DFT results

| crystal | symmetry | system | method | remark | result | experiment |
|---|---|---|---|---|---|---|
| tetragonal MnFe$_2$PdCo$_2$ | P4mm | - | r2SCAN+rVV10 | doubtful: it relaxed to a cell whose proportions differ from the given one's by over 8% | cell volume per atom 12.4 A^3/atom | - |
| MgPbP2 | I-42d | - | GAM | - | hole conductivity effective mass (directional harmonic mean) 0.244 m₀; median photon energy hν for optical transitions 2.875 eV | - |
| rhombohedral Hf$_3$Co$_4$Al | R$\bar{3}$m | - | r²SCAN | - | density ρ 11.20 g/cm^3; average nearest-neighbor distance 2.637 angstrom; a-axis length 4.362 angstrom; cell parameter along the c axis 21.54 angstrom; average distance from the Co site to the atoms in its nearest-neighbour shell 2.792 angstrom | - |
| orthorhombic Ga$_2$Te$_5$ | Cmc2$_1$ | +1.6% uniaxial strain along [100] | GLLB-SC | - | theoretical bandgap energy 1.25 eV | Ga2Te5 (I4/m): smallest direct gap = 1.36 eV (film, optical absorption corrected for scattering) |
| monoclinic Cd$_3$BiCl$_3$ | Pm | - | r²SCAN | - | average nearest-neighbor distance 2.591 angstrom; a-axis length 6.642 angstrom; b-axis length 4.817 angstrom; cell parameter along the c axis 7.293 angstrom; β (conventional cell) 102.2 deg | - |
| triclinic C$_{12}$H$_{11}$Cl$_3$CoN$_6$ | P$\bar{1}$ | at 3 GPa | LDA | - | total magnetic moment per atom 0.09 Bohr magnetons per atom | - |
| trigonal MgCdZn$_2$Te$_4$ | P3m1 | - | r²SCAN | - | formation enthalpy -0.66 eV/atom | - |
| tetragonal TaCu$_5$ | P4/mmm | - | rev-vdW-DF2 | - | DOS near E$_F$ (about ±0.2 eV) 0.494 states/eV per atom | - |
| hexagonal Y$_3$NiZn$_2$Al$_3$ | P$\bar{6}$2m | +1% uniaxial strain along [0001] | r²SCAN | - | DOS near E$_F$ (about ±0.2 eV) 0.625 states/eV per atom; strain energy 0.219 meV/atom; applied uniaxial stress (σ > 0 for tension) 0.407 GPa | - |
| tetragonal NbPd | P4/mmm | - | AM05 | - | DOS near E$_F$ (about ±0.2 eV) 0.753 states/eV per atom; mean magnitude of the group velocity on the Fermi surface 5.257 10⁵ m/s | - |
| monoclinic C$_{16}$H$_6$S$_6$ | C2/c | - | r2SCAN+D3(BJ) | - | minimum distance from S to its nearest neighbors 1.721 angstrom; longest center-to-vertex distance in the S coordination polyhedron 1.749 angstrom | - |
| NaAlTe2 | P-3m1 | - | HSE | - | theoretical direct band gap 1.834 eV; hole conductivity effective mass (directional harmonic mean) 0.359 m₀ | - |
| Sr2YScCu4Zn4 | C2/m | on the lattice of Sr2YScAu4Zn4 | r2SCAN+rVV10+SOC | - | DOS near E$_F$ (about ±0.4 eV) 0.727 states/eV per atom | - |
| Pb2MgZnTe4 | Pmmm | - | r²SCAN | - | theoretical bandgap energy 0.00 eV | - |
| monoclinic Mg$_3$In$_2$P$_4$ | C2/c | at 6 GPa | HSE | - | a-axis length 12.74 angstrom; b-axis length 8.325 angstrom; cell parameter along the c axis 7.003 angstrom; density ρ 3.818 g/cm^3; average nearest-neighbor distance 2.474 angstrom; In-site bond length averaged over the 4 nearest neighbours 2.515 angstrom | - |
| rhombohedral Ge$_5$S$_2$SeTe$_2$ | R$\bar{3}$m | - | PET-MAD-S 1.6 (machine-learned potential) | - | compression modulus 57 GPa | - |